Crystal, Symmetry, Case, lab value, Theory, Hole effective mass (harmonic mean over directions) [m0], Highest spin magnetic moment among all atomic sites [μ_B]
BaNi₂As₂O₈, #148, with the lattice vectors of BaNi₂P₂O₈, "unstrained BaNi2As2O8 (R-3): ordered moment 2 μB (for Ni, 4.2 K, neutron diffraction)", PBEsol, 5.107, 1.507